Computed values

Crystal	Symmetry	System	Functional	Calculated band-gap energy [eV]	observed
wurtzite zinc sulfide	-	+1.5% biaxial strain in the (0001) plane	PBE0@PBE	4.13	unstrained ZnS (2H, P63mc): band gap 3.91 eV (2 K, gap at Gamma)
In3La	#221	+3% uniaxial strain along [110]	PBE+D3(BJ)	0.00	unstrained In3La (AuCu3 type, Pm-3m): band gap 0 eV (a metal, no gap)
Ni2ScSn	#225	on the lattice of ScNi2Ga	DFT (LDA)	0.00	-
Nb2Zr2CN	P4mm	-	DFT-PBEsol	0.00	-
zinc-blende GaP	F-43m	at 1.5 GPa	GW (G0W0@PBEsol)	2.02	GaP (zinc blende, F-43m) at ambient pressure: band gap 2.26 eV (indirect)
boron nitride	#42	-	GW (G0W0@PBEsol)	5.02	BN (hexagonal, P63/mmc): band gap 5.9 eV
HfN3NbTi	#107	-	DFT-PBE	0.00	-
2H-SiC	P63mc	-	WC	2.16	band gap 3.2 eV (2H)
L11 CuPt	-	-	DFT-PBE	0.00	-
zinc-blende Si0.5Ge0.5	-	+0.5% biaxial strain in the (001) plane	GW (G0W0@PBEsol)	0.90	Si0.5Ge0.5 (alloy, amorphous): optical gap 1.45 eV (film, hydrogenated a-Si,Ge:H, about 50 at.% Ge, glow discharge, Tauc plot)
CuGaS2	R-3m	-	HSEsol	1.45	CuGaS2 (chalcopyrite, I-42d): band gap 2.4 eV
ordered Cd0.5Zn0.5Te	#115	-	WC	0.80	-
AlB2-type ScB2	P6/mmm	-0.8% biaxial strain in the (10-10) plane	DFT-PBE	0.00	unstrained ScB2 (P6/mmm): band gap 0 eV (a metal, no gap)
H2CdO2	P-3m1	-0.8% biaxial strain in the (0001) plane	r2SCAN0	4.38	H2CdO2 (P-3m1): band gap 4.45 eV (nanostructure, 40 nm, optical absorption)
CaPbF6	Fm-3m	-	HSE06@PBE	6.00	-
rock-salt barium sulfide	#225	-2% biaxial strain in the (001) plane	GW (G0W0@PBE)	3.39	unstrained BaS (Fm-3m): band gap 3.78 eV
face-centered cubic lithium	-	+1.2% biaxial strain in the (110) plane	DFT (LDA)	0.00	unstrained Li (phase not stated): band gap 0 eV (a metal, no gap)
CdPb2S2Se	#164	-	GW (G0W0@PBE)	0.99	-
NiRhTi2	#123	-	DFT (r2SCAN)	0.00	-
GaInAs2	R-3m	-	DFT (r2SCAN)	0.00	Ga0.5In0.5As (alloy, F-43m): band gap 0.72 eV (polycrystal, 300 K, direct, n = 5e16 to 2.5e18 cm-3, photoconductivity)
Ti2NbCN2	I4/mmm	on the lattice of Ti2HfCN2	optB86b-vdW	0.00	-
antifluorite sodium oxide	-	-	HSE06@PBE	3.51	-
cubic barium chloride	#225	at 4 GPa	hybrid DFT (HSE06)	6.97	-
minrecordite C2CaO6Zn	-	-	PBE0@PBE	7.02	-
ordered Mg0.5Zn0.5S0.5Se0.5	#156	-1.5% biaxial strain in the (0001) plane	WC	1.70	-
C15 Laves phase BaPd2	#227	-	DFT-PBEsol	0.00	-
ordered AlSb0.5P0.5	#115	-	HSE06@PBE	1.24	-
osmium disulfide	#136	-	DFT (LDA)	0.00	OsS2 (Pa-3): optical gap 2.0 eV (298 K)
BaHgO2	#166	-	SCAN	2.88	-
AlCNb2 MAX phase	#194	-1.5% biaxial strain in the (10-10) plane	DFT (r2SCAN)	0.00	unstrained AlCNb2 (MAX phase, P63/mmc): band gap 0 eV (a metal, no gap)
CdS	P63/mmc	-	PBE0@PBE	2.33	CdS (hexagonal (greenockite)): band gap 2.42 eV (direct)
MgSe3Ti	#148	-	r2SCAN0	1.93	-